Simulation summary

Crystal & Symmetry & observed & Theory & Result \\
\hline
epsilon-InSe & P-6m2 & band gap = 1.31 eV (4 K, near-band-edge photoluminescence peak) & HSE06 & calculated direct band gap 1.15 eV \\
Ba3Sr9Bi4I4Br8 & C2/m, #12 & - & HSE06 & calculated direct band gap 1.83 eV; calculated band gap including spin-orbit coupling 1.35 eV; theoretical density 4.47 g/cm³; energy above the lowest-energy combination of other phases 35 meV per atom \\